At the DFT-r2SCAN level, a Fe_{Sn} center in Sn2Si3C2Ge3 [C2, monoclinic] (1 in 6) shows a lattice constant a of 11.21 Å, a lattice constant b of 5.229 Å, a c-axis length of 8.196 Å, a ⟨dNN⟩ at the dopant site of 2.028 Å and a volume change per atom of -2.589 %.

At the DFT-r2SCAN level, RhAu4 [I4/m, tetragonal] shows a lattice constant a of 6.403 Å, a c-axis length of 4.082 Å, a density of 17.68 g cm⁻³, an average nearest-neighbor distance ⟨dNN⟩ of 2.850 Å and a shortest nearest-neighbor distance of 2.848 Å.

According to DFT-r2SCAN, a Zn_{Ga} center (4-fold site) in Y2PdGa2 [C2/m, monoclinic] (25% Zn) has a lattice constant a of 10.67 Å, a lattice constant b of 4.293 Å, a c-axis length of 10.51 Å, an average distance from the dopant site to its 4 nearest neighbors of 2.635 Å and a volume change per atom of -0.298 %.

According to DFT-HSE06, Ba3In2O4S2 [I4/mmm, tetragonal] has a lattice constant a of 4.305 Å, a c-axis length of 23.78 Å, a density of 5.799 g cm⁻³, an average nearest-neighbor distance ⟨dNN⟩ of 2.453 Å and a shortest nearest-neighbor distance of 2.187 Å.

According to DFT-r2SCAN, ScMn4Al8 [I4/mmm, tetragonal] (remark: doubtful: a missing or small moment may come from starting with too little spin, or none) has a lattice constant a of 8.661 Å and a c-axis length of 4.847 Å. Experiment gives it a = 8.773, c = 5.063 Å (diffraction).

According to DFT-r2SCAN, a Cu_{Ti} center in Ti2Ag [I4/mmm, tetragonal] (1 in 18) has a lattice constant a of 2.893 Å, a c-axis length of 12.10 Å, an average distance from the dopant site to its 12 nearest neighbors of 2.840 Å and a volume change per atom of -1.192 %.

According to DFT-HSE06, ZnAl4O7 [C2/c, monoclinic] has a lattice constant a of 12.64 Å, a lattice constant b of 8.952 Å and a c-axis length of 5.126 Å.

At the HSE06+D3 level, an As_{P} center in PNF2 [Cmc21, orthorhombic] (1 in 8) shows a lattice constant a of 8.576 Å, a lattice constant b of 5.308 Å, a c-axis length of 4.984 Å, an average distance from the dopant site to its 4 nearest neighbors of 1.695 Å and a volume change per atom of 1.781 %.

At the DFT-HSE06 level, a Ge_{N} center in BeCN2 [I-42d, tetragonal] (1 in 24) shows a lattice constant a of 7.929 Å, a c-axis length of 5.055 Å, a ⟨dNN⟩ at the dopant site of 1.801 Å and a volume change per atom of 4.907 %.

According to DFT-r2SCAN, V4CrRh [P2/m, monoclinic] has a lattice constant a of 4.153 Å, a lattice constant b of 4.168 Å, a c-axis length of 4.931 Å, a density of 7.692 g cm⁻³, an average nearest-neighbor distance ⟨dNN⟩ of 2.551 Å and an avg. distance from V to its 8 NNs of 2.558 Å.

According to DFT-r2SCAN, Pb substituting for Ge in BeCdGeO4 [I-4] (1 in 5) has a lattice constant a of 4.881 Å, a c-axis length of 7.317 Å, an average distance from the dopant site to its 4 nearest neighbors of 2.056 Å and a volume change per atom of 3.070 %.

At the DFT-PBEsol level, PbTi2SnO6 [Amm2] shows a lattice constant a of 3.811 Å, a lattice constant b of 7.603 Å and a c-axis length of 9.024 Å.

According to DFT-HSE06, a Br_{I} center (next to 3 Cs, 1 In and 2 Rb) in Cs2RbInI4 [P2/m, monoclinic] (1 in 16) has a lattice constant a of 9.196 Å, a lattice constant b of 5.297 Å, a c-axis length of 9.209 Å, an average distance from the dopant site to its 6 nearest neighbors of 3.657 Å and a volume change per atom of -0.924 %.

According to DFT-r2SCAN, an Al_{In} center in La3RhPt2In3 [P31m, trigonal] (1 in 9) has a lattice constant a of 7.731 Å, a c-axis length of 4.105 Å, an average distance from the dopant site to its 12 nearest neighbors of 3.152 Å and a volume change per atom of -0.947 %.

At the DFT-r2SCAN level, Hg substituting for Al in Zn7Al [Fm-3m] (1 in 4) shows a lattice constant a of 7.796 Å, an average distance from the dopant site to its 12 nearest neighbors of 2.811 Å and a volume change per atom of 1.290 %.

According to DFT-r2SCAN, Si substituting for Al in Sc2VAlO6 [R3] (1 in 4) has a lattice constant a of 5.125 Å, a c-axis length of 13.54 Å, an average distance from the dopant site to its 6 nearest neighbors of 1.817 Å and a volume change per atom of -0.485 %.

At the DFT-r2SCAN level, ordered Ge1.75Si0.25C [P3m1, trigonal] shows a lattice constant a of 3.437 Å and a c-axis length of 17.69 Å.

At the DFT-PBEsol level, a (110)-oriented slab of BaPdTe (about 11 Å thick (on the ordered crystal's own axes)) shows a lattice constant a of 6.494 Å, a lattice constant b of 16.11 Å, an average nearest-neighbor distance ⟨dNN⟩ of 2.840 Å and a vertical distance between the top and bottom atoms of 10.08 Å.

At the DFT-r2SCAN level, CuBiSF2 [Cmcm, orthorhombic] shows a lattice constant a of 3.863 Å, a lattice constant b of 12.63 Å and a c-axis length of 7.251 Å.

According to DFT-PBEsol, Tb2PtAl6Si4 [R-3m, rhombohedral] has a lattice constant a of 4.129 Å and a c-axis length of 50.38 Å. Experimentally, it has a = 4.155, c = 50.993 Å (293 K, diffraction).

At the DFT-r2SCAN level, Ta3Au [P4/mmm, tetragonal] shows a lattice constant a of 3.376 Å and a c-axis length of 6.244 Å.

At the DFT-r2SCAN level, Hf3MnN [Cmcm, orthorhombic] shows a lattice constant a of 3.260 Å, a lattice constant b of 11.20 Å and a c-axis length of 8.497 Å.

At the DFT-PBEsol level, Fe4IrCoSi2 [P-4m2, tetragonal] shows a lattice constant a of 3.985 Å and a c-axis length of 5.664 Å.

According to DFT-r2SCAN, a Pb_{Ca} center in cotunnite-type CaF2 (1 in 8) has a lattice constant a of 5.997 Å, a lattice constant b of 3.614 Å, a c-axis length of 7.079 Å, an average distance from the dopant site to its 7 nearest neighbors of 2.489 Å and a volume change per atom of 3.625 %.